Computed values

Task: estimate the r2SCAN+D3(BJ) result for Al2 As2 Ga1 N1(100) [Imm2] (d_slab = 3.8 Å).
Answer: calculated E_g 2.56 eV

Task: estimate the GGA-PBE result for the (11-20) surface of ZrWC [P3m1] (4.7 Å film).
Answer: calculated E_g 0.00 eV

Task: estimate the PBE0 result for α-quartz germanium dioxide [P3_221].
Answer: calculated E_g 6.17 eV
Measurements on it find a band gap of 6.6 eV (hexagonal, quartz type).

Task: estimate the SCAN result for zinc-blende gallium phosphide(110) (d_slab = 9.6 Å).
Answer: calculated E_g 1.20 eV
Experimentally, bulk GaP (F-43m) has a band gap of 2.26 eV (300 K).

Task: estimate the HSE06@PBE result for tetragonal silver indium sulfide.
Answer: calculated E_g 1.38 eV
Experiment gives it a band gap of 1.87 eV (300 K).

Task: estimate the DFT-LDA result for Al1 As2 In3 P1 Sb1 [Amm2] (remark: doubtful: the gap is so narrow that the bands may be crossed or inverted).
Answer: calculated E_g 0.06 eV

Task: estimate the PBE+D3(BJ) result for Ba6 Bi1 Ga1 O2 [P4/mmm].
Answer: calculated E_g 0.00 eV

Q: What does r2SCAN+D3(BJ) give for an ultrathin sheet of Bi1 Sb3 Se4 Te2 [Pm] (2 layers thick)?
A: The calculated E_g is 0.79 eV.

Q: What does HSE06@PBE give for hexagonal zinc telluride(10-10) [P6_3mc] (d_slab = 3.7 Å)?
A: The calculated E_g is 3.06 eV.
In experiments on ZnTe (P63mc), the band gap is 2.3 eV (nanostructure, micro-photoluminescence of single nanowires at room temperature).

Task: estimate the PBE0@PBE result for an ultrathin sheet of Mo1 S4 W1 [Cm] (1 monolayer).
Answer: calculated E_g 3.02 eV
As measured, Mo1 S4 W1 (alloy, P63/mmc) has an optical gap of 1.87 eV (1 layer, reflectance contrast at room temperature).

Task: estimate the BLYP result for Ti2TaGe3 [P2/c].
Answer: calculated E_g 0.00 eV

Q: What does GGA-PBEsol give for Ag3 H4 Li1 Pd2(010) [Amm2] (d_slab = 9.2 Å)?
A: The calculated E_g is 0.00 eV.

Q: What does PW91 give for the (110) surface of TiMg [Pm-3m] (14.1 Å film)?
A: The calculated E_g is 0.00 eV.

Q: What does GLLB-SC give for a (110)-oriented surface of GeSe2 (germanium diselenide) [I-42d] (d_slab = 10.7 Å)?
A: The calculated E_g is 2.82 eV.
Experiment gives bulk GeSe2 (amorphous, glass) an optical gap of 2.24 eV (approximate).

Task: estimate the GGA-PBE result for an ultrathin sheet of Hf1 S1 Se1 [P3m1] (5 layers thick).
Answer: calculated E_g 0.57 eV

Task: estimate the HSE03 result for an ultrathin sheet of Se8 Ti1 Zr3 [Pmm2] (2 layers thick) (remark: doubtful: differences from other cells or methods may come from unequal k-meshes, smearings or other settings).
Answer: calculated E_g 0.88 eV